When NiNbAl₂ (space group P4/mmm) is calculated with DFT (PBEsol), the formation energy is -0.4 eV per atom. We ran HSE06 hybrid DFT on Cu₂HgSnSTe₃ (space group Cm) (at p = 3 GPa) and found that its volume is 27 Å³ per atom. We ran DFT (PBEsol) on Sb₆WO₁₂ (space group R-3) and found that its formation energy is -1.5 eV per atom. When SnS (space group P6₃mc) is calculated with r2SCAN+rVV10+SOC, the volume is 26 Å³ per atom. Experimentally, SnS (Pnma) has a volume of 24.54 Å³/atom (diffraction). When InGaAl₂N₄ (space group I-4) ((001) plane strained biaxially by -1.5%) is calculated with CHGNet 0.3.0 (machine-learned potential), the energy relative to the unstrained cell is 3.224 meV/atom and the mean in-plane stress, positive in tension is -2.798 GPa. We ran HSE06 hybrid DFT on VS (space group Pnma) ((001) plane strained biaxially by -0.5%) and found that its density of states within about 0.2 eV of the Fermi level is 0.413 states/eV per atom, its energy relative to the unstrained cell is 0.663 meV/atom and its mean in-plane stress, positive in tension is -1.465 GPa. When In₂BNP₂ (space group Cm) is calculated with AM05, the density of states within about 0.2 eV of the Fermi level is 0.049 states/eV per atom. We ran MACE-MPA-0 (machine-learned potential) on RbScSnBr₆ (space group P312) and found that its formation energy is -1.6 eV per atom. When ZrTiRu2N4 (space group Pmmm) is calculated with DFT (PBEsol), the magnetic moment is 0.1 μB per atom. When PtZnIn (space group F-43m) is calculated with DFT (PBEsol), the lowest optical phonon at the zone centre (negative if imaginary) is 137.0 cm⁻¹ and the electrons' mean free path at 300 K is 13.87 nm. When Sc2Y3AlN6 (space group Cmmm) is calculated with DFT (PBEsol), the lowest optical phonon at the zone centre (negative if imaginary) is -272.8 cm⁻¹. When RbGaGe (space group P6₃/mmc) is calculated with WC (remark: doubtful: the result may owe much to the strain of another method's geometry), the calculated band gap is 0.0 eV. We ran HSE06 hybrid DFT on LaZn2Ga3 (space group P6/mmm) and found that its calculated band gap is 0.0 eV. When CsK₄CuO₂Se (space group P4/mmm) (+0.75% uniaxial deformation along [001]) is calculated with HSE06 hybrid DFT, the calculated smallest direct gap is 2.576 eV. We ran DFT (PBEsol) on FeRhNi (space group I4mm) and found that its density of states within about 0.2 eV of the Fermi level is 1.354 states/eV per atom, its mean Fermi velocity is 2.948 10⁵ m/s, its spin polarisation near the Fermi level is 11.75 %, its shear modulus (Hill average) is 100.9 GPa, its Young's modulus (Hill average) is 261.9 GPa and its elastic constant C11 is 381.7 GPa. We ran DFT (PBEsol) on In2Se (space group C2/m) and found that its mean distance from the Se site to its 5 nearest neighbours is 2.870 Å.